According to PBEsol, the V-Al compound VAl [#187] (+4.5% biaxial strain in the (0001) plane) (remark: without LO-TO splitting) has a highest-frequency Γ mode without LO–TO splitting of 369 1/cm.
According to PBEsol, hexagonal Na3Sb [P63/mmc] has a theoretical energy band gap of 0.42 eV. As measured, Na3Sb (P63/mmc) has a band gap of 1.1 eV (hexagonal, n-type photocathode).
At the MACE-MPA-0 (machine-learned potential) level, Na2ZnGeO4 [Pmm2] shows a mean atomic volume of 11.0 Å³ per atom. In experiments on Na2ZnGeO4 (Pc), the volume is 13.26 Å³/atom (diffraction).
According to HSE06, SiCO₄ [#20] (-3.6% uniaxial strain along [001]) has a theoretical lowest direct bandgap of 8.613 eV.
At the r2SCAN level, a 2D slab of Zr₄SSe₇ (-1.5% biaxial strain in its plane) shows a theoretical lowest direct bandgap of 0.767 eV.
According to r2SCAN, potassium nickel vanadium oxide (K₄NiV₂O₆) [#12] has a maximum local spin moment of 1.550 Bohr magnetons.
At the r2SCAN level, Rb₃Cl₂Br [#164] shows a mh* (harmonic average over directions) of 1.591 m₀.
At the PBE level, Li2Bi2Se3S [Imm2] shows a mean atomic volume of 24.1 Å³ per atom.
At the PBEsol level, tin silicide (Sn₇Si) [#156] (+1.5% biaxial strain in the (10-10) plane, other dimensions held) shows a theoretical energy band gap of 0.00 eV.
According to PBE, AsSbSeTe₂ [#44] has an E_form of 0.05 eV/atom.
At the PET-MAD-S 1.6 (machine-learned potential) level, SnSi3CGe3 [Cm] (+3% biaxial strain in the (001) plane, other dimensions held) shows an E_strain of 21.32 meV atom⁻¹ and an avg. in-plane stress (+ = tension) of 5.450 GPa.
According to PBEsol, gamma-nickel has a mean atomic volume of 10.4 Å³ per atom. In the lab, Ni (Fm-3m) shows a volume of 10.94 Å³/atom (diffraction).
At the PBEsol level, Li₂GeMoO₆ [#148] (+1.5% shear strain between [11-20] and [1-100]) shows a static relative permittivity of 45.8.
According to r2SCAN, SnGeSi [#44] (+0.8% biaxial strain in the (100) plane) has a distance from Sn to its farthest first-shell neighbor of 2.765 Å and a strain component in the direction normal to (100) of -0.368 %.
At the r2SCAN level, Sr2MgWO6 [Fm-3m] (+2.4% biaxial strain in the (001) plane) shows a mean atomic volume of 12.8 Å³ per atom.
According to GFN1-xTB (tight binding), W₃S₅Se [#8] (+1% biaxial strain in the (001) plane) has a mean atomic volume of 17.5 Å³ per atom.